{"compound": "RuCoNiSi6", "space_group": "No. 156", "method": "vdW-DF-C09", "theoretical VBM–CBM gap [eV]": 0.00}
{"compound": "theta-Al2O3", "space_group": "C2/m", "system": "+1.6% biaxial strain in the (001) plane", "method": "PBEsol", "longest O–neighbour distance in the first coordination sphere [Å]": 2.026, "lattice strain perpendicular to the (001) planes [%]": -0.808}
{"compound": "orthorhombic GeS", "space_group": "No. 62", "system": "+2% strain applied along the [001] axis", "method": "GLLB-SC", "remark": "doubtful", "CBM effective mass [mₑ]": 0.47}
{"compound": "Al3N2As", "space_group": "P3m1", "method": "HSEsol", "theoretical VBM–CBM gap [eV]": 0.00}
{"compound": "SnGe2O6", "space_group": "C222", "method": "LDA", "E_form [eV per atom]": -1.65}
{"compound": "InScAl2O6", "space_group": "No. 44", "method": "PBEsol", "CBM effective mass [mₑ]": 0.45}
{"compound": "InBO3", "space_group": "No. 59", "method": "MACE-MPA-0 (machine-learned potential)", "atomic volume [Å^3/atom]": 11.6, "observed": "InBO3 (R-3c): volume = 10.36 Å³/atom (296 K, diffraction)"}
{"compound": "Cd2Zn3SeTe4", "space_group": "R3m", "system": "at 2 GPa", "method": "r²SCAN", "ΔV/V [%]": -3.749}
{"compound": "Bi2S3", "system": "sheet, lattice fixed to that of Bi2Se3", "method": "r²SCAN", "average nearest-neighbor distance [Å]": 2.637, "distance between the outermost atomic planes [Å]": 5.487, "average S-site bond length (first coordination sphere) [Å]": 2.717}
{"compound": "In4Al2N3P3", "space_group": "No. 8", "method": "PBE", "density of states within about 0.4 eV of the Fermi energy [states/eV per atom]": 0.107}
{"compound": "TaNb4C5", "space_group": "R-3m", "system": "on the lattice of TaNb4N5", "method": "PBE", "average nearest-neighbor distance [Å]": 2.207, "⟨d⟩ from the C site to its 6 NNs [Å]": 2.211}
{"compound": "KIn2CSb", "space_group": "P4mm", "system": "+3% biaxial strain in the (001) plane", "method": "PBE", "density of states within about 0.2 eV of the Fermi energy [states/eV per atom]": 0.380, "⟨σ_∥⟩ (tension positive) [GPa]": 2.114}
{"compound": "YAlN2", "space_group": "C2", "method": "rSCAN", "hole conductivity effective mass (directional harmonic mean) [mₑ]": 0.499}
{"compound": "MoCoSi4", "space_group": "No. 166", "method": "MACE-MPA-0 (machine-learned potential)", "G_VRH [GPa]": 75.45, "VRH-averaged elastic modulus E [GPa]": 192.7, "single-crystal elastic constant C11 [GPa]": 213.8, "single-crystal elastic constant C12 [GPa]": 119.8, "single-crystal elastic constant C13 [GPa]": 87.63, "single-crystal elastic constant C33 [GPa]": 280.9}
{"compound": "Fe9CoPtPd", "space_group": "No. 6", "system": "+0.8% strain applied along the [001] axis", "method": "PBEsol", "net magnetization [μ_B/atom]": 2.20}
{"compound": "Zr4InAlN2", "space_group": "No. 187", "method": "SCAN", "density of states within about 0.2 eV of the Fermi energy [states/eV per atom]": 0.362}
{"compound": "CuO", "space_group": "No. 186", "method": "SevenNet-0 (machine-learned potential)", "G_VRH [GPa]": 16.63, "VRH-averaged elastic modulus E [GPa]": 47.78, "single-crystal elastic constant C11 [GPa]": 146.4, "single-crystal elastic constant C12 [GPa]": 113.1, "single-crystal elastic constant C13 [GPa]": 110.7, "single-crystal elastic constant C33 [GPa]": 160.6, "observed": "CuO (C2/c): shear modulus = 47 GPa (polycrystal, measured elastic data extrapolated to full density), Young's modulus = 125 GPa (polycrystal, measured elastic data extrapolated to full density)"}
{"compound": "Ga2InBN4", "space_group": "No. 6", "method": "vdW-DF", "remark": "doubtful", "hole conductivity effective mass (directional harmonic mean) [mₑ]": 0.497}
{"compound": "LiInAsCl", "space_group": "No. 160", "method": "PBEsol", "remark": "doubtful", "hole conductivity effective mass (directional harmonic mean) [mₑ]": 0.170}
{"compound": "Be5Fe2Al4", "space_group": "No. 12", "method": "PBEsol", "theoretical VBM–CBM gap [eV]": 0.00}
{"compound": "NbTaRuCo5", "space_group": "Pmm2", "method": "r²SCAN", "density of states within about 0.2 eV of the Fermi energy [states/eV per atom]": 0.796}
{"compound": "Hg2Cd3S4Se", "space_group": "R3m", "method": "PET-MAD-S 1.6 (machine-learned potential)", "single-crystal elastic constant C44 [GPa]": 11.95}
{"compound": "PbCaTi2O6", "space_group": "No. 63", "method": "PBEsol", "hole conductivity effective mass (directional harmonic mean) [mₑ]": 0.502}
{"compound": "SnSiO4", "space_group": "No. 65", "system": "+1.5% (010) biaxial strain", "method": "PET-MAD-S 1.6 (machine-learned potential)", "energy relative to the unstrained structure [meV atom⁻¹]": 10.24, "⟨σ_∥⟩ (tension positive) [GPa]": 10.77}